First-principles data

rock-salt SrS in Fm-3m, +3.6% uniaxial strain along [111] / DFT-PBEsol / calculated smallest direct gap: 2.709 eV [lab value: unstrained SrS (NaCl structure, Fm-3m): smallest direct gap = 4.83 eV (2 K, at X)]
CuAu-ordered AlGaN2 in P-4m2, tetragonal / HSE06@PBE / calculated smallest direct gap: 4.181 eV
cubic Li3Sb (lithium antimonide) in Fm-3m, cubic, +1.6% biaxial strain in the (001) plane, other dimensions held / HSE06@PBE / calculated smallest direct gap: 2.835 eV [lab value: Li3Sb (Fm-3m): smallest direct gap = 3.1 eV (film, optical)]
AlN (aluminum nitride), +1% biaxial strain in the (0001) plane / PBEsol+D3 / calculated smallest direct gap: 3.915 eV [lab value: unstrained AlN (wurtzite, P63mc): band gap = 6.0 eV (300 K)]
trigonal Mg3As2 (magnesium arsenide) in P-3m1, trigonal, on the lattice of Mg3Sb2 / PBE+SOC (remark: doubtful: the gap is so narrow that the bands may be crossed or inverted) / calculated smallest direct gap: 0.047 eV [lab value: unstrained Mg3As2 (cubic, Ia-3): band gap = 2.6 eV]
beta-cristobalite SiO2 in I-42d, +3% biaxial strain in the (001) plane / GW (G₀W₀@PBE) / calculated smallest direct gap: 8.841 eV [lab value: unstrained SiO2 (P42/mnm): optical gap = 8.75 eV (single crystal, 290 K, optical absorption threshold)]
tetragonal Al2GaAs3 in I-4m2, tetragonal, on the lattice of GaAl2P3 / HSE06@PBE / calculated smallest direct gap: 2.226 eV
zinc-blende ZnS in F-43m, cubic, +3% biaxial strain in the (001) plane, other dimensions held / HSE06@PBE / calculated smallest direct gap: 3.020 eV [lab value: unstrained ZnS (sphalerite, F-43m): band gap = 3.6 eV (at Γ)]
antifluorite lithium telluride in Fm-3m, cubic / DFT (LDA) / calculated smallest direct gap: 3.150 eV
GaAs (gallium arsenide), +1.2% uniaxial strain along [110] / HSE06@PBE / calculated smallest direct gap: 1.144 eV [lab value: unstrained GaAs (sphalerite, F-43m): band gap = 1.43 eV (at Γ)]
cubic PbSe (lead selenide) in Fm-3m, cubic, on the lattice of BaSe / HSE06@PBE / calculated smallest direct gap: 1.197 eV [lab value: unstrained PbSe (rocksalt, Fm-3m): smallest direct gap = 0.29 eV (300 K)]
antifluorite sodium sulfide / B3LYP / calculated smallest direct gap: 3.980 eV